{"compound": "AgAlO2", "space_group": "P63/mmc", "system": "Pt substituting for Al, 25% Pt", "measured": "undoped AgAlO2 (Pna21): band gap 2.83 eV", "method": "HSE06 hybrid DFT", "computed largest gap near E_F [eV]": 1.030, "computed ε(lowest unoccupied) − ε(highest occupied) [eV]": 0.000}
{"compound": "cubic K2SiH6", "space_group": "Fm-3m", "method": "DD-RSH-CAM", "computed largest gap near E_F [eV]": 4.523, "computed ε(lowest unoccupied) − ε(highest occupied) [eV]": 4.523}
{"compound": "Li₃MoO₃F₃", "space_group": "R3, rhombohedral", "system": "neutral missing O atom, simulation box of 40 atoms", "method": "DFT-LDA", "computed largest gap near E_F [eV]": 3.476, "computed ε(lowest unoccupied) − ε(highest occupied) [eV]": 0.488}
{"compound": "ScAsO₃", "space_group": "R3m, rhombohedral", "system": "neutral missing Sc atom, simulation box of 35 atoms", "method": "DD-PBE0", "computed largest gap near E_F [eV]": 4.290, "computed ε(lowest unoccupied) − ε(highest occupied) [eV]": 1.132, "net spin magnetisation per cell [μB]": 1, "largest on-site spin moment [μB]": 0.188}
{"compound": "SrSnF₆", "space_group": "P312, trigonal", "system": "neutral missing F atom, simulation box of 24 atoms", "method": "GGA-PBEsol", "computed largest gap near E_F [eV]": 3.144, "computed ε(lowest unoccupied) − ε(highest occupied) [eV]": 0.675}
{"compound": "Li₂CoSnS₄", "space_group": "Pc, monoclinic", "system": "Bi dopant on a Co site, 1 out of 4", "measured": "undoped Li2CoSnS4 (monoclinic, Pc): band gap 2.42 eV", "method": "r2SCAN meta-GGA", "computed largest gap near E_F [eV]": 0.905, "computed ε(lowest unoccupied) − ε(highest occupied) [eV]": 0.193}
{"compound": "Sn₂TiO₄", "space_group": "P4₂/mbc, tetragonal", "measured": "optical gap 1.5 eV (roughly, the onset of the photovoltage, at an unstated temperature, by surface photovoltage spectroscopy, on a powder)", "method": "revPBE0", "computed largest gap near E_F [eV]": 2.711, "computed ε(lowest unoccupied) − ε(highest occupied) [eV]": 2.711}
{"compound": "Zn2TiO4", "space_group": "Fd-3m", "measured": "optical gap 3.44 eV (cubic inverse spinel, direct Tauc plot, phase assigned within multiphase powder, diffuse reflectance Tauc plot)", "method": "WC", "computed largest gap near E_F [eV]": 3.424, "computed ε(lowest unoccupied) − ε(highest occupied) [eV]": 3.424}
{"compound": "wolframite-type GaTaO₄", "system": "Ag dopant on a Ta site, 1 out of 8", "measured": "undoped GaTaO4 (P2/c): band gap 4.61 eV (powder, diffuse reflectance)", "method": "HSE06 hybrid DFT", "computed largest gap near E_F [eV]": 2.998, "computed ε(lowest unoccupied) − ε(highest occupied) [eV]": 2.102}
{"compound": "Cs2TiP2", "space_group": "Ibam", "method": "r2SCAN meta-GGA", "computed largest gap near E_F [eV]": 0.646, "computed ε(lowest unoccupied) − ε(highest occupied) [eV]": 0.646}
{"compound": "HBiSe₂O₆", "space_group": "Cmc2₁, orthorhombic", "system": "Mg dopant on a Bi site, 1 out of 4", "method": "rVV10", "computed largest gap near E_F [eV]": 3.258, "computed ε(lowest unoccupied) − ε(highest occupied) [eV]": 0.049}
{"compound": "Mo3Se4", "space_group": "R-3", "system": "W substituting for Mo, 1 in 12", "measured": "undoped Mo3Se4 (Chevrel phase, R-3): band gap 0 eV (a metal, no gap)", "method": "vdW-DF-C09", "computed largest gap near E_F [eV]": 1.174, "computed ε(lowest unoccupied) − ε(highest occupied) [eV]": 0.000}
{"compound": "BiGaO₃", "space_group": "P2₁/c, monoclinic", "system": "neutral missing Ga atom, simulation box of 40 atoms", "method": "HSE06 hybrid DFT", "computed largest gap near E_F [eV]": 1.696, "computed ε(lowest unoccupied) − ε(highest occupied) [eV]": 0.890, "net spin magnetisation per cell [μB]": 1, "largest on-site spin moment [μB]": 0.216}
{"compound": "Y₄OsBr₄", "space_group": "C2/c, monoclinic", "method": "B3LYP", "computed largest gap near E_F [eV]": 1.784, "computed ε(lowest unoccupied) − ε(highest occupied) [eV]": 1.784}
{"compound": "MgGeAs2", "space_group": "I-42d", "system": "Nb substituting for Mg, 1 in 10", "method": "r2SCAN meta-GGA", "computed largest gap near E_F [eV]": 0.471, "computed ε(lowest unoccupied) − ε(highest occupied) [eV]": 0.159}
{"compound": "AgTe₃I", "space_group": "Pmna, orthorhombic", "system": "S dopant on a Te site (3-fold site), 1 out of 24", "method": "HSE06 hybrid DFT", "computed largest gap near E_F [eV]": 1.711, "computed ε(lowest unoccupied) − ε(highest occupied) [eV]": 1.711}
{"compound": "AcOBr", "space_group": "P4/nmm, tetragonal", "system": "Se dopant on a Br site, 12.5% Se-doped", "method": "HSE06 hybrid DFT", "computed largest gap near E_F [eV]": 3.330, "computed ε(lowest unoccupied) − ε(highest occupied) [eV]": 1.401, "net spin magnetisation per cell [μB]": 1, "largest on-site spin moment [μB]": 0.488}
{"compound": "LaVO₄", "space_group": "I4₁/a, tetragonal", "measured": "LaVO4 (monoclinic monazite, P21/c): band gap 3.4 eV (powder, 300 K, diffuse reflectance)", "method": "HSE06 hybrid DFT", "computed largest gap near E_F [eV]": 4.793, "computed ε(lowest unoccupied) − ε(highest occupied) [eV]": 4.793}
{"compound": "GeSiC2", "space_group": "R3m", "system": "neutral Si vacancy, 28-atom cell", "method": "DFT-LDA", "computed largest gap near E_F [eV]": 0.550, "computed ε(lowest unoccupied) − ε(highest occupied) [eV]": 0.020}
{"compound": "MnGeCl₄", "space_group": "C2/m, monoclinic", "system": "neutral antisite Ge on the Mn sublattice, simulation box of 36 atoms", "method": "HSE06 hybrid DFT", "computed largest gap near E_F [eV]": 3.948, "computed ε(lowest unoccupied) − ε(highest occupied) [eV]": 3.948, "net spin magnetisation per cell [μB]": 25, "largest on-site spin moment [μB]": 4.583}
{"compound": "SrH2O2", "space_group": "Pnma", "method": "r2SCAN+D3(BJ)", "computed largest gap near E_F [eV]": 4.705, "computed ε(lowest unoccupied) − ε(highest occupied) [eV]": 4.705}
{"compound": "Mg₃Cd₂HgTe₆", "space_group": "Cm, monoclinic", "system": "neutral missing Te atom (site 6 of 6), simulation box of 36 atoms", "method": "HSE06 hybrid DFT", "computed largest gap near E_F [eV]": 1.755, "computed ε(lowest unoccupied) − ε(highest occupied) [eV]": 1.755}
{"compound": "Ca₂MnSnSe₄", "space_group": "P2/m, monoclinic", "method": "HSE06 hybrid DFT", "computed largest gap near E_F [eV]": 1.836, "computed ε(lowest unoccupied) − ε(highest occupied) [eV]": 1.836, "largest on-site spin moment [μB]": 4.708}
{"compound": "Bi₂AsS₂", "space_group": "C2/m, monoclinic", "method": "DD-r2SCANH", "computed largest gap near E_F [eV]": 0.812, "computed ε(lowest unoccupied) − ε(highest occupied) [eV]": 0.812}
{"compound": "MgZn6Te7", "space_group": "R3m", "system": "neutral Zn vacancy (site 2 of 6), 42-atom cell", "method": "r2SCAN meta-GGA", "computed largest gap near E_F [eV]": 1.533, "computed ε(lowest unoccupied) − ε(highest occupied) [eV]": 0.000}
{"compound": "alpha-Ga₄GeO₈", "space_group": "C2/m, monoclinic", "system": "Mo dopant on a Ga site (4-fold site), 25% Mo-doped", "method": "HSE06 hybrid DFT", "computed largest gap near E_F [eV]": 2.317, "computed ε(lowest unoccupied) − ε(highest occupied) [eV]": 0.000}
{"compound": "CsRbMg₂Sb₂", "space_group": "P4mm, tetragonal", "system": "neutral missing Mg atom, simulation box of 24 atoms", "method": "r2SCAN meta-GGA", "remark": "doubtful: the moment doesn't fit the electron count, so bands are partly filled on this k-mesh", "computed largest gap near E_F [eV]": 1.025, "computed ε(lowest unoccupied) − ε(highest occupied) [eV]": 0.000}
{"compound": "Ruddlesden-Popper Ba₂SnO₄", "system": "As dopant on an O site (next to 1 Sn), 1 out of 20", "method": "HSE06 hybrid DFT", "remark": "doubtful: the run may have ended in a false, metastable or unconverged electronic or spin state", "computed largest gap near E_F [eV]": 2.042, "computed ε(lowest unoccupied) − ε(highest occupied) [eV]": 0.000}
{"compound": "InSb", "measured": "band gap 0.18 eV (zincblende, 298 K)", "method": "HSE06 hybrid DFT", "computed largest gap near E_F [eV]": 0.465, "computed ε(lowest unoccupied) − ε(highest occupied) [eV]": 0.465}
{"compound": "TiGeO₄", "space_group": "Cmmm, orthorhombic", "system": "neutral H at an interstitial site, simulation box of 24 atoms", "method": "MS-PBEl", "computed largest gap near E_F [eV]": 1.910, "computed ε(lowest unoccupied) − ε(highest occupied) [eV]": 0.000}
{"compound": "In4GaAl2P7", "space_group": "Imm2", "system": "S substituting for P (site 3 of 7), 1 in 14", "method": "r2SCAN+D4", "computed largest gap near E_F [eV]": 1.431, "computed ε(lowest unoccupied) − ε(highest occupied) [eV]": 0.000}
{"compound": "α-AgGaO₂", "system": "Se dopant on an Ag site, 1 out of 7", "measured": "undoped AgGaO2 (α, R-3m): band gap 2.4 eV", "method": "DFT-LDA", "computed largest gap near E_F [eV]": 0.465, "computed ε(lowest unoccupied) − ε(highest occupied) [eV]": 0.000}